{"compound": "tetragonal CoFeBaP2", "space_group": "No. 119", "method": "r²SCAN", "DOS near E_F (about ±0.4 eV) [states/eV per atom]": 0.458}
{"compound": "orthorhombic tungsten hemiboride (W2B)", "space_group": "No. 60", "method": "HSE06", "calculated E_gap [eV]": 0.00, "experiment": "W2B (I4/mcm): band gap 0 eV (a metal, no gap)"}
{"compound": "cadmium dibromide (CdBr2)", "system": "sheet", "method": "HSE06@PBE", "calculated E_gap [eV]": 4.42}
{"compound": "monoclinic Ag2Sb2TeSe", "space_group": "No. 14", "system": "superlattice, 2/2 stacking", "method": "r²SCAN", "enthalpy of formation [eV/atom]": -0.09}
{"compound": "HfTaCr4", "space_group": "F-43m", "method": "r²SCAN", "DOS near E_F (about ±0.4 eV) [states/eV per atom]": 0.623}
{"compound": "rhombohedral PbLiNaGeBr6", "space_group": "No. 146", "method": "PBEsol+D3", "remark": "doubtful", "electron band mass [m_0]": 0.84}
{"compound": "tetragonal CoPt3Fe2", "space_group": "No. 123", "method": "r²SCAN", "theoretical density [g/cm^3]": 15.24, "average nearest-neighbour interatomic distance [angstrom]": 2.671, "lattice parameter a [angstrom]": 2.712, "lattice constant c [angstrom]": 11.20, "mean Co–neighbor distance (12 nearest neighbors) [angstrom]": 2.677}
{"compound": "tetragonal ordered W0.5Mo0.5Rh", "space_group": "No. 123", "method": "LDA", "DOS near E_F (about ±0.4 eV) [states/eV per atom]": 0.616}
{"compound": "monoclinic Fe7Hf2", "space_group": "No. 12", "method": "r²SCAN", "remark": "doubtful: it includes the strain energy of another functional's geometry", "enthalpy of formation [eV/atom]": -0.13}
{"compound": "orthorhombic NiFeMn2", "space_group": "No. 65", "method": "MEAM (force field)", "G_Hill [GPa]": 53.51, "Hill Young's modulus E_H [GPa]": 144.0, "Poisson's ratio (Voigt–Reuss–Hill average)": 0.345, "polycrystalline longitudinal sound velocity [km s⁻¹]": 5.385, "shear sound speed (polycrystalline) [km s⁻¹]": 2.617, "Debye temperature from elastic constants [K]": 383.2}
{"compound": "monoclinic PtNiFe2V", "space_group": "No. 10", "system": "superlattice, 1/1 stacking", "method": "r²SCAN", "remark": "doubtful", "DOS near E_F (about ±0.4 eV) [states/eV per atom]": 0.779, "spin polarisation near the Fermi level [%]": -35.50, "highest spin moment of any atom [μ_B]": 2.855}
{"compound": "monoclinic Sn2AuCuCa", "space_group": "No. 13", "system": "superlattice, 2/2 stacking", "method": "r²SCAN", "enthalpy of formation [eV/atom]": -0.42}
{"compound": "orthorhombic Pd5Ni5Fe2", "space_group": "No. 47", "system": "superlattice, 1/1 stacking", "method": "PBEsol+DMFT", "maximum PM-phase persistent d-shell moment [μ_B]": 2.923, "largest instantaneous d-shell magnetic moment [μ_B]": 3.044}
{"compound": "orthorhombic HgZnAs2P2", "space_group": "No. 17", "system": "superlattice, 2/2 stacking", "method": "r²SCAN", "mean Hg–neighbor distance (4 nearest neighbors) [angstrom]": 2.676}
{"compound": "Ge2HfZrO6", "space_group": "Pc", "system": "2 + 2 superlattice", "method": "PBEsol", "enthalpy of formation [eV/atom]": -2.56}
{"compound": "orthorhombic PbSnAuSr", "space_group": "No. 38", "system": "superlattice, 1/1 stacking", "method": "N12", "remark": "doubtful: it relaxed to a cell whose proportions differ from the given one's by over 8%", "enthalpy of formation [eV/atom]": -0.35}
{"compound": "orthorhombic Mg2SrAsP", "space_group": "No. 67", "system": "superlattice, 2/2 stacking", "method": "HSE06", "enthalpy of formation [eV/atom]": -0.96}
{"compound": "TaWCo8Cu2", "space_group": "P-4m2", "system": "2 + 2 superlattice", "method": "PBEsol+DMFT", "maximum PM-phase persistent d-shell moment [μ_B]": 0.409, "largest instantaneous d-shell magnetic moment [μ_B]": 1.492, "quasiparticle mass renormalization": 1.621}
{"compound": "monoclinic WMo3S4Se4", "space_group": "No. 6", "method": "HSE06+D3", "mean S–neighbor distance (3 nearest neighbors) [angstrom]": 2.382}
{"compound": "trigonal GaInRb2As2H2", "space_group": "No. 156", "system": "superlattice, 3/3 stacking", "method": "MS0", "remark": "doubtful: it includes the strain energy of another functional's geometry", "enthalpy of formation [eV/atom]": -0.41}
{"compound": "PbAt2", "system": "sheet, bilayer, 0° twist, At over deeper-lying At", "method": "HSE06", "calculated E_gap [eV]": 2.49}
{"compound": "monoclinic TaTiCN", "space_group": "No. 12", "method": "PBEsol", "atomic volume [Å3/atom]": 10.2}
{"compound": "CdY3Al2", "space_group": "P4/mmm", "method": "WC", "calculated E_gap [eV]": 0.00}
{"compound": "Ga2In2PAs3", "space_group": "Pmm2", "method": "HSE06", "calculated E_gap [eV]": 0.84}